Calculated properties

SevenNet-0 (machine-learned potential) gives CuPdAgIn (space group Pmm2) a shear modulus (Hill average) of 18.83 GPa, a Young's modulus (Hill average) of 53.37 GPa, a Poisson's ratio (Hill average) of 0.417, a longitudinal speed of sound in a polycrystal of 3.669 km/s, a transverse speed of sound in a polycrystal of 1.384 km/s and an elastic Debye temperature of 183.4 K.
PET-OMat-S (machine-learned potential) predicts that tetragonal NbTiSb (space group I4/mmm) has a lowest optical phonon at the zone centre (negative if imaginary) of 91.27 cm⁻¹.
PET-OMat-S (machine-learned potential) predicts that trigonal Cu5Ag4Ti (space group P3m1) has an energy of formation of 0.10 eV per atom.
Measurements on Ru3YbB2 (P6/mmm) find a volume of 12.89 Å³/atom (diffraction). DFT (PBEsol) gives hexagonal Ru3YbB2 (space group P6/mmm) a volume of 12.8 Å³ per atom.
PET-OMat-S (machine-learned potential) gives orthorhombic Sn3GeSi2 (space group C222_1) a volume of 28.7 Å³ per atom.
rev-vdW-DF2 predicts that monoclinic Se3Te2 (space group Cc) (+3.6% biaxial strain in the (001) plane, other dimensions held) has a mean distance to the nearest neighbour of 2.516 Å, a shortest distance from Se to its first shell of neighbours of 2.450 Å and a longest distance from Se to its first shell of neighbours of 2.636 Å.
SevenNet-0 (machine-learned potential) predicts that Cs2MoI6 (space group P-3m1) (remark: without LO-TO splitting) has a top optical phonon of 151 cm⁻¹.
Measurements on unstrained SeO2 (P42/mbc) find a refractive index of 1.76 (at 589 nm). rev-vdW-DF2 gives SeO2 (space group P42/mbc) (-3.6% uniaxial strain along [100], other dimensions held) an onset of strong absorption (10 per μm) of 3.726 eV, a reflectance at 589 nm of 16.80 %, a refractive index at 589 nm of 2.389, an extinction coefficient at 589 nm of 0.000, a refractive index at 193 nm of 1.536 and an extinction coefficient at 193 nm of 1.479.
DFT (PBEsol) predicts that KAgC2N2 (space group R-3m) (-2% uniaxial strain along [1-100]) has a mean transverse strain of 0.495 %.
r2SCAN meta-GGA predicts that In2F3 (space group C2/m) (+0.75% biaxial strain in the (001) plane) has a calculated band gap of 1.28 eV.
MACE-MPA-0 (machine-learned potential) gives monoclinic CuNi2 (space group P2/m) an energy of formation of 0.03 eV per atom.
AM05 predicts that Sc2CrMnCSi2 (space group Cm) (Cm order with 33% unlike pairs) (remark: doubtful: it includes the strain energy of another functional's geometry) has an energy relative to the Cm order with 100% unlike pairs of -9.884 meV/atom.
r2SCAN+D3(BJ) gives In5GaP3Sb3 (space group P3m1) (remark: doubtful: it includes the strain energy of another functional's geometry) an energy of formation of -0.21 eV per atom.
DFT (PBEsol) predicts that orthorhombic CuCo5Ni2 (space group Cmmm) has a density of states within about 0.2 eV of the Fermi level of 1.091 states/eV per atom, a spin polarisation near the Fermi level of -70.98 %, a largest spin moment on one atom of 1.633 μB, a magnetocrystalline anisotropy (positive for an easy axis) of 0.041 meV/atom, a magnetocrystalline anisotropy per volume (positive for an easy axis) of 0.626 MJ/m³ and an orbital moment of the most magnetic element of 0.076 μB.
SevenNet-l3i5 (machine-learned potential) predicts that hexagonal Ir2Te (space group P6_3/mmc) has a lowest optical phonon at the zone centre (negative if imaginary) of 57.52 cm⁻¹.
PET-OMat-S (machine-learned potential) predicts that tetragonal Pt2Fe5Mn (space group I4/mmm) has an energy of formation of -0.07 eV per atom.